Calculations on CuCo3 [#221] with DFT-PBE yield a cell volume per atom of 11.2 Å^3/atom.
With DFT-r2SCAN, we obtain for a Cr_Mn center in MnKCsH6 [#216] (sublattice concentration 1/4) a total spin magnetic moment of the cell of 11 Bohr magnetons and a maximum atom-resolved spin moment of 3.149 Bohr magnetons.
With PBE0@PBE, we obtain for a sheet of 2H-SnS2 [P-3m1] (2 layers) a calculated Eg (direct) of 3.244 eV. In the lab, bulk SnS2 (P-3m1) shows a smallest direct gap of 2.88 eV (optical measurement).
Calculations on ullmannite-type PdSbS with PET-OMat-S (machine-learned potential) yield a cell volume per atom of 20.5 Å^3/atom.
Calculations on a v_O[0] center (site 2 of 8) in silicon(IV) oxide (SiO2) [#1] (supercell of 24 atoms, under silicon-rich conditions) with DFT-PBE yield a defect formation enthalpy ΔHf of 1.40 eV.
With rSCAN, we obtain for a v_Fe[0] center in diiron trioxide (Fe2O3) [#167] (40-atom simulation cell) a density of states N(E) averaged over approximately EF ± 0.4 eV of 0.529 states/eV per atom, a spin polarization ratio near the Fermi energy of -25.76 %, a total spin magnetic moment of the cell of 39.01 Bohr magnetons and a maximum atom-resolved spin moment of 3.696 Bohr magnetons.
Calculations on Co6WTa [#187] (at a (0001) biaxial strain of +0.75%) with DFT (LDA) yield a density of states N(E) averaged over approximately EF ± 0.4 eV of 0.913 states/eV per atom.
With PBEsol+D3(BJ), we obtain for a (110) slab of aluminium antimonide (AlSb) [#216] (8.8 Å slab) an ionisation energy of 4.88 eV. When it is measured, the ionisation energy is 5.22 eV ((110) face).
With DFT-r2SCAN, we obtain for Ca3AsBr3 [#221] a unit-cell edge length a of 5.929 Å, a density of 3.465 g/cm3, an average nearest-neighbor distance of 2.964 Å and a mean separation ⟨d⟩ between calcium and its 6 closest neighbors of 2.964 Å. As measured, it has a = 5.91 Å.
Calculations on an In_Si center in willemite-II trisilicon tetranitride (sublattice concentration 1/12) with B3LYP (remark: doubtful: the k-mesh, or the interpolation on it, may be too coarse) yield a calculated largest eigenvalue gap in the neighborhood of the Fermi level of 4.919 eV, a total spin magnetic moment of the cell of 0.250 Bohr magnetons and a maximum atom-resolved spin moment of 0.025 Bohr magnetons. Measurements on undoped Si3N4 (amorphous) find a band gap of 5.0 eV (298 K).
With HSE06@PBE, we obtain for LiNaC2 (100) [#44] (6.1 Å slab) an ionisation energy of 5.85 eV.
With revPBE, we obtain for PdPtSi2 (010) [#26] (18.2 Å slab) a WF of 4.49 eV.
With DFT-PBEsol, we obtain for L12-ordered CuAu3 (111) (4.6 Å slab) (remark: doubtful: the k-mesh, or the interpolation on it, may be too coarse) a WF of 5.25 eV.
With DFT-PBE, we obtain for Pt2GeCO2 (010) [#7] (10.8 Å slab) an ionisation energy of 6.16 eV.
Calculations on a v_P[0] center in dirhodium phosphide (Rh2P) [#225] (supercell of 24 atoms, under rhodium-rich conditions) with DFT-PBEsol yield a defect formation enthalpy ΔHf of 3.17 eV.
Calculations on InAl3Ga2N6 [Cm] with PET-MAD-S 1.6 (machine-learned potential) yield a Voigt–Reuss–Hill shear modulus of 107.4 GPa, a modulus of elasticity (Hill average) of 271.1 GPa and an energy relative to the composition-weighted average of InGa5N6 and InAl5N6 in their Cm forms of -3.105 meV/atom.